At the HISS level, hexagonal molybdenum phosphide (MoP) (P-6m2, No. 187) (+2% equibiaxial strain in (11-20), other strain components zero) (remark: without LO-TO splitting) shows a highest-frequency Γ mode without LO–TO splitting of 413 cm-1. In the lab, unstrained MoP (P-6m2) shows a highest zone-centre phonon of 409 cm⁻¹ (single crystal, Raman at room temperature).

At the SevenNet-0 (machine-learned potential) level, monoclinic ordered Al0.25Ga0.75O (C2, No. 5) shows an atomic volume of 14.0 A^3/atom.

According to WC, cubic sodium lithium selenide (NaLiSe) (F-43m, No. 216) has an atomic volume of 22.3 A^3/atom.

At the WC level, rhombohedral Sr-Mg-Pd compound SrMg2Pd (R3m, No. 160) (remark: doubtful: it includes the strain energy of another functional's geometry) shows an E_form of -0.35 eV per atom.

According to HSE06 hybrid DFT, orthorhombic Al2 As2 In1 Sb1 (Imm2, No. 44) has a computed band gap of 1.17 eV.

According to rVV10, trigonal S2 Se5 Te1 Ti4 (P3m1, No. 156) (same cell size and shape as Hf4S2Se5Te) has a frequency of the lowest Γ-point optical mode (negative values denote imaginary frequencies) of -48.20 cm-1.

According to DFT (PBEsol), Zr2NiZn (P4/mmm) has a B_0 of 133 GPa.

At the r2SCAN meta-GGA level, cubic perovskite CsHgF3 (Pm-3m) shows an a-axis lattice constant of 4.597 angstrom, a theoretical density of 6.674 g/cm3, a ⟨d_NN⟩ of 2.489 angstrom, a d_min(Cs–first shell) of 3.251 angstrom and a longest Cs–X distance (X = first-shell neighbor) of 3.251 angstrom. Measurements on it find a = 4.57 Å.

According to r2SCAN meta-GGA, TaHfMoRh (P4mm) has a 300 K lattice-scattering resistivity in the basal plane of 15.17 micro-ohm cm, a phonon-limited resistivity along the c axis at 300 K of 30.65 micro-ohm cm, a λ_e-ph of 0.223 and an electron mean free path (EMFP) at 300 K of 14.82 nm.

At the LDA+U level, tetragonal calcium iron sulfide (CaFe2S4) (I4/m, No. 87) shows a magnetic moment of 0.00 μ_B/atom.

At the optB88-vdW+SOC level, La2CoNiSe6 (R-3) shows a computed band gap of 0.00 eV.

According to DFT-LDA, B3 MgTe (under uniaxial strain of +1% in the [001] direction) has an E(ε) − E(0) of 0.241 meV/atom and a uniaxial stress σ (positive in tension) of 0.238 GPa.

According to DFT-LDA, 3R-MoSe2 (under uniaxial strain of +1.5% in the [1-100] direction) has a frequency of the lowest Γ-point optical mode (negative values denote imaginary frequencies) of 166.7 cm-1.

According to DFT (PBEsol), ZrIrPtZn (I-4m2) has a B_0 of 213 GPa.

According to rVV10, tetragonal cadmium lead selenide (CdPbSe2) (P4/mmm, No. 123) has an electronic DOS in a window of about ±0.2 eV centered on the Fermi energy of 0.194 states/eV per atom and an average Fermi velocity of 5.732 10⁵ m/s.

At the r2SCAN meta-GGA level, trigonal indium manganese vanadium bromide (InMnVBr6) (P312, No. 149) (remark: without LO-TO splitting) shows a highest-frequency Γ mode without LO–TO splitting of 219 cm-1.